- rhombohedral perovskite lanthanum aluminate: PET-OMat-S (machine-learned potential) mean atomic volume 11.1 Å³ per atom [observed: volume = 10.85 Å³/atom (diffraction)]
- In2NiSn (space group Fm-3m, no. 225): PET-OMat-S (machine-learned potential) C11 42.83 GPa, C12 66.49 GPa, C44 -25.86 GPa
- anatase titanium dioxide (space group I41/amd, no. 141), biaxial ε_∥ = -1.5%, (100) plane: GFN1-xTB (tight binding) total energy per atom referenced to zero strain 1.861 meV atom⁻¹, avg. in-plane stress (+ = tension) -2.103 GPa
- Ti3Ru2Al3 (space group Pmm2): PET-OMat-S (machine-learned potential) (remark: without LO-TO splitting) maximum zone-center phonon frequency (no LO-TO splitting) 363 1/cm
- purple gold (AuAl2), -0.5% [111] uniaxial strain: LAK mean atomic volume 18.3 Å³ per atom [observed: unstrained AuAl2 (Fm-3m): volume = 18.00 Å³/atom (diffraction)]
- HfNiSi2 (space group Pmm2, no. 25): PBE near-Fermi-level density of states (DOS, window half-width ≈ 0.4 eV) 0.402 states/eV per atom
- BaAl2ZrO6 (space group P21/m), at 3 GPa: rigid-ion Morse (force field) mean atomic volume 12.9 Å³ per atom
- Pt2Ni2SiGe3 (space group Pm, no. 6): PET-OMat-S (machine-learned potential) mean atomic volume 14.9 Å³ per atom
- tetragonal pentatantalum trisilicide, biaxial ε_∥ = -0.5%, (001) plane: PBE near-Fermi-level density of states (DOS, window half-width ≈ 0.4 eV) 0.352 states/eV per atom
- ordered In0.8Ga0.2P (space group Imm2, no. 44), uniaxially strained by -3.6% along [001], zero transverse strain: PBEsol average electron effective mass 0.07 m₀
- Sr2PbSnO6 (space group I4/m, no. 87): r2SCAN average electron effective mass 0.29 m₀
- MoSSe, sheet, +1% biaxial strain in its plane: CHGNet 0.3.0 (machine-learned potential) lowest zone-center optical phonon frequency (negative if imaginary) 150.5 1/cm
- ordered Sn0.2Si0.8C (space group P3m1, no. 156), -3.6% equibiaxial strain in (0001), other strain components zero: GFN1-xTB (tight binding) calculated E_g^dir 2.610 eV
- ordered Sb2Se1.5Te1.5, freestanding sheet, +1.5% in-plane biaxial strain: PBE (remark: doubtful: the gap is so narrow that the bands may be inverted) orientationally averaged effective hole mass (harmonic average) 0.436 m₀
- tungsten: SevenNet-0 (machine-learned potential) mean atomic volume 16.2 Å³ per atom [observed: volume = 15.85 Å³/atom (298 K, diffraction)]
- NaLaHf2O6 (space group I-42m): SevenNet-l3i5 (machine-learned potential) mean atomic volume 13.5 Å³ per atom